Calculated properties

According to PET-OMAD-S (machine-learned potential), ordered Hf0.5Zr0.5N in P-3m1 has a volume of 11.5 Å³ per atom.

According to GGA-PBE, fluorite-type silica in Fm-3m has a volume of 8.0 Å³ per atom. Experimentally, SiO2 (P3221) has a volume of 12.56 Å³/atom (diffraction).

According to MACE-MPA-0 (machine-learned potential), tin diselenide in P6_222 (remark: doubtful: it relaxed to a cell whose proportions differ from the given one's by over 8%) has a volume of 43.8 Å³ per atom. Experiment gives SnSe2 (P-3m1) a volume of 25.64 Å³/atom (diffraction).

According to GGA-PBEsol, BAlAsSb in Pmm2 (+1% [010] uniaxial strain) has a volume of 20.6 Å³ per atom.